Simulation summary

crystal & space group & system & method & remark & calculated minimum direct energy gap [eV] & measured \\
\hline
gamma-indium(II) selenide & R3m, No. 160 & - & PBE+D3(BJ) & - & 0.285 & smallest direct gap = 1.35 eV (rhombohedral) \\
wurtzite CdTe & P63mc & (11-20) surface, 7.0 Å film & HSE06@PBE & - & 2.411 & CdTe (P63mc): band gap = 1.47 eV (film, UV-Vis absorption) \\
Pb₃SSeTe & No. 107 & - & hybrid DFT (HSE06) & - & 0.656 & - \\
AgLiCl2 & R-3m & (10-10) surface, 8.6 Å film & DFT (PBE) & - & 1.938 & - \\
BiSbTe$_3$ & R3m, No. 160 & - & DFT (PBE) & doubtful: the gap is so narrow that the bands may be crossed or inverted & 0.103 & - \\
I-copper tungsten sulfide & - & two-dimensional crystal, 4 layers & HSE03 & - & 2.609 & - \\
CdPdO2 & Pmna & - & HSEsol & - & 2.232 & - \\
Mg$_3$ZnO$_4$ & C2/m, No. 12 & - & HSE06+D3(BJ) & - & 5.242 & - \\
Mg$_4$ZnO$_5$ & - & slab cut parallel to the (100) plane, about 9 Å thick ({211} on the underlying cubic axes) & hybrid DFT (HSE06) & - & 1.215 & - \\
brookite titania(010) surface & Pbca, No. 61 & 13.9 Å film & HSEsol & - & 3.659 & bulk TiO2 (brookite, Pbca): band gap = 3.2 eV (direct) \\
Rb$_3$BrI$_2$ & P4/mmm, No. 123 & - & HSE06@PBE & - & 4.609 & - \\
InGaSe$_2$ & Pm, No. 6 & two-dimensional crystal, 2 layers & HSE06@PBE & - & 1.847 & - \\
wurtzite aluminium nitride & - & - & HSE06@PBE & - & 5.536 & band gap = 6.2 eV (adamantine, 300 K) \\
SnSSe & P6$_3$mc, No. 186 & - & HSE06@PBE & - & 1.564 & - \\
α-cristobalite silicon dioxide(001) surface & - & 10.7 Å film & hybrid DFT (HSE06) & - & 5.317 & bulk SiO2 (P42/mnm): optical gap = 8.75 eV (single crystal, 290 K, optical absorption threshold) \\
wurtzite GaP & P63mc & (11-20) surface, 3.9 Å film & DFT (PBEsol) & - & 1.984 & GaP (P63mc): band gap = 2.19 eV (nanostructure, film, 10 K, photoluminescence excitation) \\
In$_5$GaN$_6$(10-10) surface & P31m, No. 157 & 5.2 Å film & hybrid DFT (HSE06) & - & 1.156 & - \\
Si$_4$H & - & two-dimensional crystal, with Br for the outermost H & HSE06@PBE & - & 2.316 & - \\
Al$_5$PAs$_4$(100) surface & Imm2, No. 44 & 4.0 Å film & HSE06@PBE & - & 2.763 & - \\
W2MoS5Se & Cm & sheet, 2 layers & HSE06@PBE & - & 2.196 & - \\
Sn$_4$SSe$_2$Te & Pm, No. 6 & - & HSE06@PBE & - & 1.218 & - \\
alpha-stannous oxide & - & two-dimensional crystal, 2 layers & DFT (PBEsol) & - & 2.112 & bulk SnO (P4/nmm): smallest direct gap = 2.27 eV \\
epsilon-FeSi & P213 & - & DFT (PBE) & - & 0.179 & smallest direct gap = 0.07 eV (cubic FeSi (B20), single crystal, 7 K, spectroscopic ellipsometry) \\
orthorhombic GeS & Pnma & sheet, 3 layers & LDA (VWN) & - & 1.297 & bulk GeS (Pnma): smallest direct gap = 1.59 eV (single crystal, 295 K, photoreflectance) \\